Simulation summary

crystal	space group	case	lab value	functional	remark	result
InGaSbAs	R3m	-	-	PBEsol	-	average DOS within approximately ±0.2 eV of the Fermi level 0.110 states/eV per atom
HfTiV₂O₈	Pm	-3% biaxial strain in (001), no Poisson relaxation	-	PBEsol	-	computed bandgap energy 0.00 eV
FeCrSiGe	P2₁	+0.5% isotropic strain within the (100) plane	-	LDA	-	average DOS within approximately ±0.2 eV of the Fermi level 0.827 states/eV per atom; spin polarization near the Fermi level -25.83 %; largest atomic spin magnetic moment 0.880 Bohr magnetons
Ni2InSb	Pmma	-	-	r²SCAN+rVV10	-	average DOS within approximately ±0.2 eV of the Fermi level 0.431 states/eV per atom
MgTi₂O₄ spinel	Fd3̄m	-	-	r²SCAN+rVV10	-	net magnetization 0.27 μB per atom
WSe₂	-	atomically thin sheet	-	rSCAN	-	computed direct gap Eg,dir 1.653 eV
vacancy-ordered double perovskite Cs₂TeCl₆	Fm3̄m	uniaxially strained by -1.5% along [110], zero transverse strain	-	PET-MAD-S 1.6 (machine-learned potential)	-	strain energy per atom 0.551 meV/atom; longitudinal stress in uniaxial tension (+) or compression (−) -0.359 GPa
NaLuS₂	R3̄m	-	-	PBEsol	without LO-TO splitting	ω_max(Γ) 283 cm⁻¹
BaSnZr₂O₆	Amm2	-	-	HSE06@PBE	-	computed bandgap energy 4.51 eV
SnSi3	Cmcm	-	-	LDA	-	polycrystalline transverse sound velocity 3.741 km/s; θD from the mean sound velocity 436.8 K
Co₂Pd	P3̄m1	-3% isotropic strain within the (0001) plane	-	MACE-MPA-0 (machine-learned potential)	-	lowest ω_opt(Γ) (< 0 if imaginary) 102.8 cm⁻¹
CaMnTe₂	C2/m	-	-	SevenNet-l3i5 (machine-learned potential)	-	GH 17.60 GPa; Hill Young's modulus EH 45.76 GPa; νH 0.300; isotropic aggregate VP 3.506 km/s; polycrystalline transverse sound velocity 1.873 km/s; θD from the mean sound velocity 202.8 K
AlB2-type HfB₂	-	-	volume 9.90 Å³/atom (diffraction)	PBE	-	mean atomic volume 9.9 Å3/atom
AlHf2TaO8	I-4	-	-	r2SCAN	-	formation energy -3.53 eV atom⁻¹
MgCoF₄	Cmmm	-	-	PBEsol	-	formation energy -2.60 eV atom⁻¹
K₃RbSeTe₄	Imm2	-0.5% isotropic strain within the (001) plane	-	PET-OMat-S (machine-learned potential)	-	mean atomic volume 43.7 Å3/atom
W₂MoTe₂SSe₃	-	atomically thin sheet, in-plane εxx = εyy = +0.75%	-	PBEsol	doubtful	EA 3.77 eV
Pb₂SSe	-	atomically thin sheet	-	PBE0@PBE	doubtful	ionization potential 4.84 eV
SnSiO₄	Imm2	-	-	PBE	doubtful	reciprocal of the direction-averaged inverse hole effective mass 3.237 m_e
ilmenite-type MgGeO₃	R3̄	-	volume 9.67 Å³/atom (diffraction)	PET-OMat-S (machine-learned potential)	-	mean atomic volume 10.1 Å3/atom
MgZnTi2O6	C2/c	-	-	PBEsol	-	mean atomic volume 12.2 Å3/atom
ZrTi₂TaVN₅	Imm2	uniaxial [001] strain of -1.5%	-	r2SCAN	-	net magnetization 0.18 μB per atom
SiGe	Pm	-	-	HSE06	-	computed direct gap Eg,dir 0.996 eV
TiMo₃CN₃	P3m1	shear strain of +1.12% between the [11̄00] and [0001] directions	-	PBEsol	-	average DOS within approximately ±0.2 eV of the Fermi level 0.310 states/eV per atom; strain energy per atom 0.962 meV/atom; shearing stress 2.780 GPa
Sr₂FeSeO₆	Fm3̄m	at the lattice parameters of Sr₂FeSO₆	-	PBEsol	-	average distance from each atom to its closest neighbor 2.036 angstrom; Se-site bond length averaged over the 6 nearest neighbours 1.871 angstrom
tetragonal perovskite PbTiO₃	-	-	volume 12.67 Å³/atom (158 K, diffraction)	PET-OMat-S (machine-learned potential)	-	mean atomic volume 14.0 Å3/atom
tausonite (SrTiO₃)	-	uniaxially strained by +3% along [111], zero transverse strain	-	PBE	-	reciprocal of the direction-averaged inverse hole effective mass 1.216 m_e; strain energy per atom 9.848 meV/atom; longitudinal stress in uniaxial tension (+) or compression (−) 8.742 GPa
TiO2	P42/nmc	-	-	PBE	doubtful: the cell is unstable against strain in DFT	c11 204.3 GPa; c12 356.1 GPa; c13 55.27 GPa; c33 116.7 GPa; c44 -136.0 GPa
Ca₂Sn₂Se₃Te₃	Cm	-	-	PBEsol	-	formation energy -0.74 eV atom⁻¹
Zr2TaTiSi4	Pm	+1% uniaxial strain along [100]	-	PET-OMat-S (machine-learned potential)	-	strain energy per atom 1.287 meV/atom; longitudinal stress in uniaxial tension (+) or compression (−) 2.506 GPa
Sn2CGe	R3m	-	-	revPBE	-	average DOS within approximately ±0.2 eV of the Fermi level 0.189 states/eV per atom; mean Fermi velocity ⟨vF⟩ 4.472 10⁵ m/s
ReMoO₆	Pmm2	uniaxial [010] strain of -4.5%	-	PBEsol	-	average DOS within approximately ±0.2 eV of the Fermi level 0.168 states/eV per atom; longitudinal stress in uniaxial tension (+) or compression (−) -18.64 GPa